Calculated properties

MnFePtCo [Imm2], -3.6% uniaxial deformation along [100] / HSE (remark: doubtful: it relaxed to a cell whose proportions differ from the given one's by over 8%) / magnetic moment 0.00 Bohr magnetons per atom
Ca2GdIn9 [I4/mmm] / r²SCAN / magnetic moment 0.60 Bohr magnetons per atom
CrPd6In [P4/mmm], uniaxial ε_[100] = +1.5%, ε⊥ = 0 / r²SCAN / magnetic moment 0.00 Bohr magnetons per atom
InGaCrAlO6 [R3], all spins aligned parallel / HSE / magnetic moment 0.30 Bohr magnetons per atom
FeCu2Ga [P4/mmm] / GGA-PBEsol / magnetic moment 0.37 Bohr magnetons per atom
HfW2VO8 [C222], on the lattice of HfTi2VO8 / SCAN / magnetic moment 0.14 Bohr magnetons per atom
Ti3Cu2In3 [P-62m], biaxial ε∥ = +1.6%, (0001) plane / rVV10 / magnetic moment 0.00 Bohr magnetons per atom
CrP2Se6 [R3], biaxial ε∥ = -3%, (0001) plane / r2SCAN+rVV10 / magnetic moment 0.23 Bohr magnetons per atom
Mn3FeGe2F12 [C2], fixed Mn3FeSn2F12 cell / PBE0 / magnetic moment 1.06 Bohr magnetons per atom
Co2NiAl [Fm-3m], -1.6% uniaxial deformation along [111] / BEEF-vdW / magnetic moment 0.65 Bohr magnetons per atom
CrTi5MoN7 [R3m], on the lattice of CrTi5HfN7 / GGA-PBEsol / magnetic moment 0.15 Bohr magnetons per atom
HfTiAg3 [P4mm], on the lattice of HfTiCu3 / SCAN+rVV10 / magnetic moment 0.09 Bohr magnetons per atom
ZrV3S5Te3 [P3m1], fixed ZrMo3S5Te3 cell / SCAN+rVV10 / magnetic moment 0.31 Bohr magnetons per atom
FeSn2 [Fddd] / r2SCAN+rVV10 / magnetic moment 0.77 Bohr magnetons per atom
Co4PtFe4 [I4/mmm] / GGA-PBEsol / magnetic moment 1.88 Bohr magnetons per atom
Mn3FeZn2Al2 [Fmmm] / HSE / magnetic moment 1.84 Bohr magnetons per atom
ScCuF6 [R-3m] / HSE / magnetic moment 0.25 Bohr magnetons per atom
Na2ScCrO4 [P2/m] / HSE12s / magnetic moment 0.38 Bohr magnetons per atom
V2FeGaN [P4/mmm] / PBEsol+SOC / magnetic moment 0.34 Bohr magnetons per atom
HoSCl [Pmmn], at 8 GPa / DFT-LDA / magnetic moment 1.33 Bohr magnetons per atom
MnPd2Ga [Fm-3m] / PBEsol+SOC / magnetic moment 1.01 Bohr magnetons per atom
Sr2FeCuP2 [P-6m2] / WC (remark: not the ground state) / magnetic moment 0.43 Bohr magnetons per atom
GdAu2Ge2 [I4/mmm] / r²SCAN / magnetic moment 1.41 Bohr magnetons per atom
Rh2CoPtAl4 [R-3m], biaxial ε∥ = -1%, (0001) plane / GGA-PBEsol / magnetic moment 0.11 Bohr magnetons per atom
CrCo2Ge [P4/mmm], biaxial ε∥ = +0.8%, (110) plane / r²SCAN / magnetic moment 1.00 Bohr magnetons per atom
Co3Ga2Ge [Cmmm], spins antiparallel between neighbouring (100) planes / GGA-PBEsol / magnetic moment 0.00 Bohr magnetons per atom
YMn3Al3GaO12 [R-3], 120° spin structure / GGA-PBEsol / magnetic moment 0.00 Bohr magnetons per atom
Mg2MoO4 [C2/c] / BEEF-vdW / magnetic moment 0.29 Bohr magnetons per atom
MnRh [Pm-3m] / r²SCAN / magnetic moment 2.08 Bohr magnetons per atom
Co12Ag3Pd [P-6m2], fixed Co12Cu3Pd cell / r²SCAN / magnetic moment 1.32 Bohr magnetons per atom
Mn2Ga5 [P4/mbm] / GGA-PBEsol / magnetic moment 0.58 Bohr magnetons per atom [measured: saturation moment per atom = 0.3871 μB (magnetisation measurement)]
W3VSe3Te5 [P3m1] / rev-vdW-DF2 / magnetic moment 0.07 Bohr magnetons per atom